{"compound": "TaGa intermetallic", "space_group": "Cmcm, no. 63", "method": "HSE06", "calculated band gap [eV]": 0.00}
{"compound": "A15 trichromium silicide", "system": "-2.4% biaxial strain parallel to (110)", "method": "LDA", "density of states within about 0.2 eV of the Fermi level [states/eV per atom]": 0.620, "energy relative to the unstrained cell [meV/atom]": 23.36, "mean in-plane stress, positive in tension [GPa]": -14.68}
{"compound": "MgLu2GeO6", "space_group": "R3, no. 146", "system": "fixed MgIn2GeO6 cell", "method": "r2SCAN", "lowest optical phonon at the zone centre (negative if imaginary) [cm⁻¹]": 129.5, "mean electronic relative permittivity": 3.819, "long-wavelength refractive index (mean over directions)": 1.954, "birefringence (extraordinary less ordinary index)": -0.029}
{"compound": "K6Ag2IBr3", "space_group": "C2, no. 5", "method": "HISS", "remark": "without LO-TO splitting", "highest zone-center phonon [cm-1]": 128}
{"compound": "Sr2PtO4", "space_group": "Cmmm", "method": "r2SCAN+D3(BJ)-ATM", "calculated band gap [eV]": 1.22}
{"compound": "manganese yttrium bismuth oxide (Mn2YBiO6)", "space_group": "R3, no. 146", "method": "r2SCAN", "lowest optical phonon at the zone centre (negative if imaginary) [cm⁻¹]": 108.6}
{"compound": "YPt2Zn3 intermetallic", "space_group": "Imm2, no. 44", "method": "PBEsol", "lowest optical phonon at the zone centre (negative if imaginary) [cm⁻¹]": 52.79, "electron-phonon coupling constant λ": 0.435, "electrons' mean free path at 300 K [nm]": 6.188}
{"compound": "MgTe (magnesium telluride)", "space_group": "R-3m, no. 166", "experimental value": "MgTe (F-43m): band gap = 3.67 eV (2 K)", "method": "HSE06+D3(BJ)", "calculated smallest direct gap [eV]": 2.973}
{"compound": "InAl2P2As", "space_group": "I-4m2, no. 119", "system": "-1.5% biaxial strain parallel to (110)", "method": "GFN1-xTB (tight binding)", "volume [Å³/atom]": 22.6}
{"compound": "SnSi3", "space_group": "P-4m2", "system": "-3% uniaxial strain along [100]", "method": "PBEsol on HSE06 bands + spin-orbit coupling", "remark": "doubtful", "electron mobility at 300 K (mean over directions) [cm²/(V s)]": 1767, "electron mobility at 300 K (along the stress) [cm²/(V s)]": 1156, "electron mobility at 300 K (across the stress, on average) [cm²/(V s)]": 2072, "hole mobility at 300 K (mean over directions) [cm²/(V s)]": 1811, "hole mobility at 300 K (along the stress) [cm²/(V s)]": 3670, "hole mobility at 300 K (across the stress, on average) [cm²/(V s)]": 881.6}
{"compound": "LaScIn4 intermetallic", "space_group": "P6/mmm, no. 191", "method": "HSE06", "volume [Å³/atom]": 25.5}
{"compound": "Mg2STe", "space_group": "I-42d, no. 122", "method": "N12-SX", "calculated smallest direct gap [eV]": 3.596}
{"compound": "HfIn2 intermetallic", "space_group": "P4/mmm, no. 123", "method": "HSEsol", "density of states within about 0.2 eV of the Fermi level [states/eV per atom]": 0.585, "mean Fermi velocity [10⁵ m/s]": 5.929, "shear modulus (Hill average) [GPa]": 28.04, "Young's modulus (Hill average) [GPa]": 75.49, "elastic constant C11 [GPa]": 128.7, "elastic constant C12 [GPa]": 30.60}
{"compound": "Rb4CdP2", "space_group": "R-3m", "method": "DSH", "calculated smallest direct gap [eV]": 1.969}
{"compound": "AuPS2", "space_group": "Pm, no. 6", "system": "+1% biaxial strain parallel to (100)", "method": "HSE06+D3", "remark": "without LO-TO splitting", "highest zone-center phonon [cm-1]": 605}
{"compound": "indium copper bismuth antimonide (In4Cu4BiSb3)", "space_group": "P-43m, no. 215", "method": "HSE06", "lowest optical phonon at the zone centre (negative if imaginary) [cm⁻¹]": 51.50}
{"compound": "BaSrSeSO8", "space_group": "P3m1, no. 156", "method": "PBEsol", "volume [Å³/atom]": 17.6}
{"compound": "SrMg2Bi2", "space_group": "I4/mmm", "system": "+2% biaxial strain in the (001) plane, other dimensions held", "method": "MN12-SX", "calculated smallest direct gap [eV]": 0.737}
{"compound": "MgZnSe2", "space_group": "R3m", "system": "+3% biaxial strain in the (0001) plane, other dimensions held", "method": "optPBE-vdW", "calculated smallest direct gap [eV]": 1.220}
{"compound": "AuAsS2", "space_group": "Pm, no. 6", "method": "rev-vdW-DF2", "remark": "without LO-TO splitting", "highest zone-center phonon [cm-1]": 389}
{"compound": "cesium indium gallium selenide (Cs2InGaSe4)", "space_group": "C2, no. 5", "method": "PBEsol", "hole mass (harmonic mean over directions) [m_e]": 1.173, "shear modulus (Hill average) [GPa]": 6.12, "Young's modulus (Hill average) [GPa]": 15.81, "highest zone-centre vibration of the computed cell [cm⁻¹]": 259.2, "energy of mixing from CsGaSe2 and CsInSe2 in the C2/c structure [meV/atom]": 4.483, "Poisson's ratio (Hill average)": 0.291}
{"compound": "magnesium vanadium oxide (MgVO3)", "space_group": "Cmcm, no. 63", "system": "+1.6% biaxial strain parallel to (100)", "experimental value": "unstrained MgVO3 (Cmmm): volume = 13.88 Å³/atom (diffraction)", "method": "r2SCAN", "volume [Å³/atom]": 14.2}
{"compound": "TaNbSi3C5", "space_group": "P3m1", "method": "r2SCAN", "resistivity from phonons at 300 K (in the basal plane) [μΩ cm]": 122.1, "resistivity from phonons at 300 K (along c) [μΩ cm]": 634.3, "electron-phonon coupling constant λ": 1.511, "electrons' mean free path at 300 K [nm]": 1.870}
{"compound": "LiLaYC3O9F", "space_group": "P3m1, no. 156", "method": "vdW-DF2", "volume [Å³/atom]": 11.9}
{"compound": "lead titanium fluoride (PbTiF6)", "space_group": "Fm-3m, no. 225", "system": "under uniaxial strain of +3% in the [001] direction", "method": "PBEsol", "remark": "without LO-TO splitting", "highest zone-center phonon [cm-1]": 611}
{"compound": "Ca2SnGeTe4", "space_group": "P2/m, no. 10", "method": "SevenNet-l3i5 (machine-learned potential)", "formation energy [eV/atom]": -0.85}
{"compound": "ZrTi2AlIn2", "space_group": "I4/mmm", "method": "PBEsol", "formation energy [eV/atom]": -0.32}
{"compound": "barium titanium tin sulfide (Ba2TiSnS6)", "space_group": "Fm-3m, no. 225", "method": "HSE06", "shear modulus (Hill average) [GPa]": 38.52, "Young's modulus (Hill average) [GPa]": 98.58, "elastic constant C11 [GPa]": 124.3, "elastic constant C12 [GPa]": 49.74, "elastic constant C44 [GPa]": 39.38, "Poisson's ratio (Hill average)": 0.280}
{"compound": "cubic double perovskite strontium aluminum niobate", "system": "uniaxial [111] strain of +4.5%, laterally clamped", "method": "r2SCAN", "remark": "without LO-TO splitting", "highest zone-center phonon [cm-1]": 798}
{"compound": "N2IBrCl2", "space_group": "P-1, no. 2", "method": "r2SCAN+D3(BJ)", "remark": "doubtful", "electron effective mass [m_e]": 1.70}
{"compound": "titanium tin platinum sulfide (TiSnPtS6)", "space_group": "P3m1, no. 156", "method": "HSE06+D3(BJ)", "calculated smallest direct gap [eV]": 0.962}
{"compound": "AlB4N3P2", "space_group": "Imm2, no. 44", "method": "GFN1-xTB (tight binding)", "remark": "without LO-TO splitting", "highest zone-center phonon [cm-1]": 939}